DFT results

With r²SCAN, we obtain for HgCd(SeCN)₄ (#82) a gap slope with pressure of -180 meV/GPa, a computed gap slope with log volume of 1.09 eV, a computed least direct gap slope with log volume of 1.89 eV and a hydrostatic bulk modulus of 6.1 GPa.
Calculations on IrGeP (#31) with r²SCAN yield a gap slope with pressure of -6.9 meV/GPa, a computed gap slope with log volume of 1.24 eV, a computed least direct gap slope with log volume of -1.58 eV and a hydrostatic bulk modulus of 181 GPa.
With r2SCAN+rVV10, we obtain for CuInTe₂ (#122) a gap slope with pressure of 65.7 meV/GPa, a computed gap slope with log volume of -3.42 eV, a computed least direct gap slope with log volume of -3.42 eV and a hydrostatic bulk modulus of 52.1 GPa. In experiments on it, the bulk modulus is 45 GPa (at room temperature).
Calculations on CaIrF5 (C2/c) with r²SCAN yield a gap slope with pressure of 35.6 meV/GPa, a computed gap slope with log volume of -2.85 eV, a computed least direct gap slope with log volume of -2.85 eV and a hydrostatic bulk modulus of 80.0 GPa.
With r²SCAN, we obtain for Na2GeTeO6 (P-31c) a gap slope with pressure of 61.7 meV/GPa, a computed gap slope with log volume of -5.22 eV, a computed least direct gap slope with log volume of -5.37 eV and a hydrostatic bulk modulus of 84.6 GPa.
Calculations on K5ReO6 (C2/m) with r²SCAN yield a gap slope with pressure of 18.4 meV/GPa, a computed gap slope with log volume of -0.81 eV, a computed least direct gap slope with log volume of -0.84 eV and a hydrostatic bulk modulus of 43.9 GPa.
With r2SCAN+rVV10, we obtain for TaCl4 (C2/m) a gap slope with pressure of -46.2 meV/GPa, a computed gap slope with log volume of 0.77 eV, a computed least direct gap slope with log volume of 0.51 eV and a hydrostatic bulk modulus of 16.7 GPa.
Calculations on Al3Si2O7(OH)3 (P-1) with r²SCAN yield a gap slope with pressure of 48.3 meV/GPa, a computed gap slope with log volume of -6.54 eV, a computed least direct gap slope with log volume of -8.01 eV and a hydrostatic bulk modulus of 135 GPa.
Calculations on SrV(BO₃)₂ (#2) with r2SCAN+U yield a gap slope with pressure of -5.6 meV/GPa, a computed gap slope with log volume of 0.61 eV, a computed least direct gap slope with log volume of 0.50 eV, a log moment slope with log volume of 0.32 and a hydrostatic bulk modulus of 109 GPa.
Calculations on Rb₄PtSi₂O₇ (#2) with r²SCAN yield a gap slope with pressure of 20.8 meV/GPa, a computed gap slope with log volume of -0.73 eV, a computed least direct gap slope with log volume of -0.82 eV and a hydrostatic bulk modulus of 35.3 GPa.
With r²SCAN, we obtain for cubic CaSiO₃ perovskite (#221) a gap slope with pressure of 65.8 meV/GPa, a computed gap slope with log volume of -16.0 eV, a computed least direct gap slope with log volume of -16.6 eV and a hydrostatic bulk modulus of 244 GPa. In experiments on CaSiO3 (Pm-3m), the bulk modulus is 232 GPa (perovskite, 298 K, isothermal).
With r2SCAN+rVV10, we obtain for C₁₂H₆Li₂O₄ (#14) a gap slope with pressure of -62.8 meV/GPa, a computed gap slope with log volume of 1.25 eV, a computed least direct gap slope with log volume of 0.73 eV and a hydrostatic bulk modulus of 20.0 GPa.
With r²SCAN, we obtain for Sr₂(HF)₂(HF₂)₂(PF₆)F (#91) a gap slope with pressure of 94.9 meV/GPa, a computed gap slope with log volume of -3.38 eV, a computed least direct gap slope with log volume of -3.38 eV and a hydrostatic bulk modulus of 35.6 GPa.
With r2SCAN+rVV10, we obtain for Be(H₂PO₂)₂ (#92) a gap slope with pressure of -84.7 meV/GPa, a computed gap slope with log volume of 1.88 eV, a computed least direct gap slope with log volume of 1.88 eV and a hydrostatic bulk modulus of 22.3 GPa.
With r²SCAN, we obtain for YPtSb (F-43m) a gap slope with pressure of 73.2 meV/GPa, a computed gap slope with log volume of -7.87 eV, a computed least direct gap slope with log volume of -7.87 eV and a hydrostatic bulk modulus of 108 GPa.
Calculations on HgTeO₃ (#2) with r²SCAN yield a gap slope with pressure of -55.0 meV/GPa, a computed gap slope with log volume of 1.70 eV, a computed least direct gap slope with log volume of 0.40 eV and a hydrostatic bulk modulus of 30.9 GPa.
With r²SCAN, we obtain for scheelite GdVO₄ a gap slope with pressure of 4.9 meV/GPa, a computed gap slope with log volume of -0.73 eV, a computed least direct gap slope with log volume of -0.73 eV, a log moment slope with log volume of 0.02 and a hydrostatic bulk modulus of 151 GPa. Measurements on GdVO4 (I41/amd) find a bulk modulus of 114.6 GPa (powder, ultrasonic measurements).
With r2SCAN+rVV10, we obtain for BaAlSbSe4 (P21/m) a gap slope with pressure of -40.8 meV/GPa, a computed gap slope with log volume of 0.81 eV, a computed least direct gap slope with log volume of -0.48 eV and a hydrostatic bulk modulus of 19.8 GPa.
With r2SCAN+rVV10, we obtain for cubic CsCdCl3 (Pm-3m) a gap slope with pressure of 47.4 meV/GPa, a computed gap slope with log volume of -1.82 eV, a computed least direct gap slope with log volume of -4.61 eV and a hydrostatic bulk modulus of 38.5 GPa.
Calculations on Ba3SrSn4O12 (Pmmm) with r²SCAN yield a gap slope with pressure of 81.5 meV/GPa, a computed gap slope with log volume of -13.1 eV and a hydrostatic bulk modulus of 160 GPa.
With r2SCAN+U, we obtain for CrSn(BO₃)₂ (#2) a gap slope with pressure of -33.8 meV/GPa, a computed gap slope with log volume of 4.42 eV, a computed least direct gap slope with log volume of 4.57 eV, a log moment slope with log volume of 0.12 and a hydrostatic bulk modulus of 131 GPa.
With r²SCAN, we obtain for MnInTiSe3 (P21/m) a gap slope with pressure of -109 meV/GPa, a computed gap slope with log volume of 2.99 eV, a computed least direct gap slope with log volume of 2.45 eV, a log moment slope with log volume of 0.21 and a hydrostatic bulk modulus of 27.3 GPa.
With r2SCAN+rVV10, we obtain for hannayite ((NH₄)₂Mg₃(HPO₄)₄·8H₂O) a gap slope with pressure of 121 meV/GPa, a computed gap slope with log volume of -6.11 eV, a computed least direct gap slope with log volume of -6.22 eV and a hydrostatic bulk modulus of 50.6 GPa.
With r2SCAN+rVV10, we obtain for BaAl₂Cl₈ (#13) a gap slope with pressure of 34.9 meV/GPa, a computed gap slope with log volume of -0.38 eV and a hydrostatic bulk modulus of 10.8 GPa.